Simulation summary

We ran HSE06 on H8Si7O3F6 in P1 and found that its calculated minimum direct energy gap is 4.09 eV. When ScHf2Se6 in P-31m is calculated with r²SCAN+rVV10, for the best-conducting or the mean polarisation, the lowest plasmon energy for the electric field along the most conductive direction or averaged over directions is 1.16 eV. We ran r²SCAN+D4 on LiICl4 in P-1 and found that its magnetic moment per atom is 0.00 Bohr magnetons per atom. We ran r²SCAN+rVV10 on HeCs2PdI6 in Fm-3m and found that its average volume per atom is 37.6 A^3/atom. When pašavaite (Pd3Pb2Te2) is calculated with r²SCAN+rVV10, from the optical spectrum, the free-carrier plasma frequency ωp is 3.13 eV. We ran linear response in PBEsol on RaBaSb in I4/mmm and found that its λep is 0.59. In experiments on InSb2S4Cl (C2/m), the band gap is 1.8 eV (UV-vis diffuse reflectance). When InSb2S4Cl in P21/m is calculated with HSE06, the calculated E_gap is 1.34 eV. As measured, Nb2O5 (C2/c) has a volume of 11.91 Å³/atom (diffraction). We ran r²SCAN on N-niobium pentoxide and found that its average volume per atom is 14.1 A^3/atom.